{"compound": "Mo₃Ti₄N₇", "space_group": "C2/m, monoclinic", "method": "PET-OMAD-S (machine-learned potential)", "mean atomic volume [Å³/atom]": 9.6}
{"compound": "Li6PtPb2", "space_group": "P-62m", "method": "DFT (PBEsol)", "mean atomic volume [Å³/atom]": 18.0}
{"compound": "ordered Hf₀.₂₅Zr₀.₅Ti₀.₂₅O₂", "space_group": "I-4, tetragonal", "method": "r2SCAN meta-GGA", "mean atomic volume [Å³/atom]": 11.0}
{"compound": "CaSe₂", "space_group": "I4/mmm, tetragonal", "system": "under uniaxial strain of +1% in the [001] direction", "method": "PET-MAD-S 1.6+D3(BJ) (machine-learned potential)", "mean atomic volume [Å³/atom]": 26.3}
{"compound": "Au₃In₄Sn₂", "space_group": "P-3m1, trigonal", "method": "PET-OMat-S (machine-learned potential)", "mean atomic volume [Å³/atom]": 25.2}
{"compound": "HfTiTaN₃", "space_group": "P3m1, trigonal", "method": "SevenNet-l3i5 (machine-learned potential)", "mean atomic volume [Å³/atom]": 10.8}
{"compound": "gamma-trigermanium tetranitride", "method": "PET-OMAD-S (machine-learned potential)", "mean atomic volume [Å³/atom]": 9.9}
{"compound": "hexagonal close-packed titanium", "method": "DFT (PBEsol)", "mean atomic volume [Å³/atom]": 16.7, "measured": "volume 17.64 Å³/atom (diffraction)"}